| Crystal | Space group | Functional | E_f [eV atom⁻¹] | expt. |
|---|---|---|---|---|
| trigonal Fe(OH)2 | #164 | r²SCAN+U+rVV10 | -1.25 | formation enthalpy = -569 kJ/mol (298.15 K, precipitated) |
| Hf2TiN3 | I4/mmm | r2SCAN meta-GGA | -1.92 | - |
| VP4 | C2/c | r2SCAN meta-GGA | -0.45 | - |
| tetragonal FePd6Bi | #123 | r2SCAN meta-GGA | -0.19 | - |
| TiP2 | Pnma | r2SCAN meta-GGA | -0.88 | - |
| tetragonal Pd5TlAs | #123 | GGA-PBEsol | -0.37 | - |
| trigonal Ti7W6O30 | #143 | r2SCAN meta-GGA | -2.72 | - |
| La2TiN3 | Immm | r2SCAN meta-GGA | -1.55 | - |
| monoclinic AgSbTe | #12 | r²SCANh | -0.07 | - |
| FeB-type LaSi | Pnma | r2SCAN meta-GGA | -0.80 | formation enthalpy = -130 kJ/mol, or -0.65 eV/atom (298 K) |
| cubic Ni8PdS8 | #225 | r2SCAN meta-GGA | -0.45 | - |
| cubic SrPb3S4 | #221 | r²SCAN+rVV10 | -1.14 | - |
| KTe3O6F | R-3 | r2SCAN meta-GGA | -1.42 | - |
| Cd2ZnS3 | Imm2 | r2SCAN meta-GGA | -0.85 | - |
| Dy3Co6Ge5 | Immm | r2SCAN meta-GGA | -0.49 | - |
| tetragonal BaCu4S4 | #87 | r2SCAN meta-GGA | -0.76 | - |
| rhombohedral Mg3WO6 | #146 | HSE06 hybrid DFT | -2.57 | - |
| YNiC | P42/mmc | r2SCAN meta-GGA | -0.47 | - |
| BaPuO3 | Pnma | r2SCAN meta-GGA | -3.34 | formation enthalpy = -1661 kJ/mol (a second-law value, by Knudsen-cell mass spectrometry) |
| ZrPtSn | F-43m | r2SCAN meta-GGA | -1.15 | - |
| KCrF6 | R-3 | r²SCAN+U | -2.61 | - |
| orthorhombic SrGa4Se7 | #31 | HSE06 hybrid DFT | -0.96 | - |
| CuBe2GaTe4 | I-4 | HSE06+D3 | -0.39 | - |
| SrIn2O4 | Pnma | r²SCAN+rVV10 | -2.31 | - |
| cubic Sr2MnZrO6 | #225 | r²SCAN+U | -3.12 | - |
| LiMgN | F-43m | r2SCAN meta-GGA | -0.78 | - |
| cubic Ni6AlGe | #225 | r2SCAN meta-GGA | -0.33 | - |
| cubic perovskite SrFeO3 | - | r2SCAN meta-GGA | -2.28 | - |
| Y3RhGe2 | Pnma | r2SCAN meta-GGA | -0.99 | - |
| tetragonal Sr4Nb4O11 | #123 | r2SCAN meta-GGA | -2.92 | - |
| hexagonal Er5Ge3N | #193 | r²SCAN+rVV10 | -1.26 | - |
| tetragonal AuInTe2 | #121 | r²SCAN+rVV10 | -0.28 | - |